Computed values

crystal, space group, system, measured, theory, result
Pb3Sn2Se3Te2, #166, -, -, r2SCAN meta-GGA, lattice constant a 4.425 Å; c-axis length 54.19 Å; ρ 7.325 g/cm3; average nearest-neighbour interatomic distance 3.112 Å
Mo3W2Ta3, #71, [010] axis strained uniaxially by +2.4%, -, r2SCAN meta-GGA, lattice constant a 3.188 Å; length of lattice vector b 4.634 Å; c-axis length 18.01 Å; ρ 14.96 g/cm3; average nearest-neighbour interatomic distance 2.720 Å; shortest W–X distance (X in the first shell) 2.676 Å
CuBaO6I, #149, -, -, r2SCAN meta-GGA, lattice constant a 5.182 Å; c-axis length 5.754 Å; ρ 5.258 g/cm3; average nearest-neighbour interatomic distance 1.984 Å
Ta7V, Pmmm, -1.6% biaxial strain in the (100) plane, -, r2SCAN meta-GGA, lattice constant a 3.332 Å; length of lattice vector b 4.571 Å; c-axis length 9.099 Å; ρ 15.79 g/cm3; average nearest-neighbour interatomic distance 2.780 Å; shortest V–X distance (X in the first shell) 2.726 Å
PdSn, Pnma, -1.6% uniaxial strain along [010], "PdSn (Pnma): a = 6.13, b = 3.87, c = 6.32 Å (diffraction, on the paper's own axes)", r2SCAN meta-GGA, lattice constant a 6.204 Å; length of lattice vector b 3.852 Å; c-axis length 6.526 Å; ρ 9.588 g/cm3; average nearest-neighbour interatomic distance 2.668 Å; shortest Sn–X distance (X in the first shell) 2.668 Å
In5GaAlP7, R3m, -, -, r2SCAN meta-GGA, lattice constant a 4.084 Å; c-axis length 70.21 Å; ρ 4.360 g/cm3; average nearest-neighbour interatomic distance 2.468 Å; shortest Al–X distance (X in the first shell) 2.356 Å; longest Al–X distance (X = first-shell neighbor) 2.457 Å
Sc6S2OSe6, #44, (001) plane strained biaxially by -1.2%, -, HSE06 hybrid DFT, lattice constant a 11.98 Å; length of lattice vector b 12.52 Å; c-axis length 6.368 Å; ρ 2.866 g/cm3; average nearest-neighbour interatomic distance 2.350 Å; shortest Sc–X distance (X in the first shell) 1.859 Å
KCO2H, #63, (100) plane strained biaxially by -1%, -, HSE06 hybrid DFT, lattice constant a 5.948 Å; length of lattice vector b 6.797 Å; c-axis length 6.977 Å; ρ 1.981 g/cm3; average nearest-neighbour interatomic distance 1.513 Å; shortest K–X distance (X in the first shell) 2.837 Å
In2AuPd6, #12, -, -, DFT (PBEsol), lattice constant a 7.528 Å; length of lattice vector b 4.626 Å; c-axis length 8.249 Å; ρ 12.37 g/cm3; average nearest-neighbour interatomic distance 2.706 Å; angle between the a and c axes of the conventional cell 95.54 °
PdHf2N, #63, [100] axis strained uniaxially by +1%, -, r2SCAN meta-GGA, lattice constant a 3.210 Å; length of lattice vector b 16.65 Å; c-axis length 4.493 Å; ρ 13.21 g/cm3; average nearest-neighbour interatomic distance 2.361 Å; shortest Pd–X distance (X in the first shell) 2.702 Å
Al2GaB2Sb5, #160, pressurized to 4 GPa, -, r2SCAN meta-GGA, lattice constant a 4.025 Å; c-axis length 100.4 Å; ρ 5.334 g/cm3; average nearest-neighbour interatomic distance 2.417 Å; shortest B–X distance (X in the first shell) 2.250 Å; longest B–X distance (X = first-shell neighbor) 2.417 Å
Hf2S2SeTe, Pm, Pm order with 60% unlike pairs, -, r2SCAN+rVV10, lattice constant a 6.294 Å; length of lattice vector b 3.650 Å; c-axis length 7.038 Å; ρ 6.859 g/cm3; average nearest-neighbour interatomic distance 2.598 Å
Mo2CrNbC2N2, #164, -, -, r2SCAN meta-GGA, lattice constant a 2.870 Å; c-axis length 22.41 Å; ρ 8.080 g/cm3; average nearest-neighbour interatomic distance 2.139 Å; shortest N–X distance (X in the first shell) 2.088 Å; longest N–X distance (X = first-shell neighbor) 2.215 Å
Al2Sc6O, #225, -, -, DFT (PBEsol), lattice constant a 8.753 Å; ρ 3.364 g/cm3; average nearest-neighbour interatomic distance 2.375 Å
hcp elemental ruthenium, #194, [11-20] axis strained uniaxially by +0.75%, "unstrained Ru (P63/mmc): density = 12.44 g/cm³; unstrained Ru (hexagonal, P63/mmc): a = 2.706, c = 4.281 Å", r2SCAN meta-GGA, lattice constant a 2.710 Å; c-axis length 4.258 Å; ρ 12.34 g/cm3; average nearest-neighbour interatomic distance 2.641 Å; shortest Ru–X distance (X in the first shell) 2.641 Å; longest Ru–X distance (X = first-shell neighbor) 2.729 Å
Ga2Ni4La2Ca, #12, -, -, r2SCAN meta-GGA, lattice constant a 10.28 Å; length of lattice vector b 4.162 Å; c-axis length 8.203 Å; ρ 6.638 g/cm3; average nearest-neighbour interatomic distance 2.573 Å; angle between the a and c axes of the conventional cell 99.50 °
As2Se3, C2/m, at 1.5 GPa, "As2Se3 (C2/m): a = 13.37, b = 3.73, c = 9.31 Å (powder, diffraction, on the paper's own axes); As2Se3 (amorphous) at ambient pressure: density = 4.62 g/cm³ (bulk glass)", HSE06+D3, lattice constant a 13.29 Å; length of lattice vector b 3.690 Å; c-axis length 9.301 Å; ρ 5.660 g/cm3; average nearest-neighbour interatomic distance 2.465 Å; shortest Se–X distance (X in the first shell) 2.408 Å
Co3FeSc2, #166, (0001) plane strained biaxially by -1.6%, -, DFT (PBEsol), lattice constant a 4.796 Å; ρ 6.989 g/cm3; average nearest-neighbour interatomic distance 2.504 Å; shortest Fe–X distance (X in the first shell) 2.370 Å; longest Fe–X distance (X = first-shell neighbor) 2.370 Å
La2Se2HF, #187, -, -, HSE06 hybrid DFT, lattice constant a 4.170 Å; c-axis length 8.125 Å; ρ 6.185 g/cm3; average nearest-neighbour interatomic distance 2.646 Å
C4H4O2, #4, (001) plane strained biaxially by +3%, "C4H4O2 (P21): a = 3.942, b = 7.11, c = 7.878 Å (single crystal, 298 K, single-crystal X-ray diffraction, on the paper's own axes)", HSE06+D3, lattice constant a 3.973 Å; length of lattice vector b 7.277 Å; c-axis length 7.419 Å; ρ 1.327 g/cm3; average nearest-neighbour interatomic distance 1.124 Å; shortest C–X distance (X in the first shell) 1.091 Å
Ga2MgTe4, #97, pressurized to 4 GPa, -, r2SCAN meta-GGA, lattice constant a 7.637 Å; c-axis length 6.512 Å; ρ 5.895 g/cm3; average nearest-neighbour interatomic distance 2.696 Å; shortest Te–X distance (X in the first shell) 2.608 Å; longest Te–X distance (X = first-shell neighbor) 2.608 Å
HgZn2Co3Zr3, #38, -, -, DFT (PBEsol), lattice constant a 6.640 Å; length of lattice vector b 11.98 Å; c-axis length 7.012 Å; ρ 9.308 g/cm3; average nearest-neighbour interatomic distance 2.546 Å; shortest Zr–X distance (X in the first shell) 2.651 Å
C5H9NO6S, #2, [001] axis strained uniaxially by +3%, "C5H9NO6S (P-1): a = 5.655, b = 8.87, c = 9.734 Å (100 K, X-ray diffraction, on the paper's own axes)", HSE06+D3, lattice constant a 5.619 Å; length of lattice vector b 8.898 Å; c-axis length 9.907 Å; ρ 1.613 g/cm3; average nearest-neighbour interatomic distance 1.135 Å; shortest H–X distance (X in the first shell) 1.014 Å
barium molybdate(VI) (BaMoO4), #141, -, BaMoO4 (I41/a): density = 4.975 g/cm³ (298 K), HSE06 hybrid DFT, lattice constant a 8.021 Å; c-axis length 7.136 Å; ρ 4.301 g/cm3; average nearest-neighbour interatomic distance 1.918 Å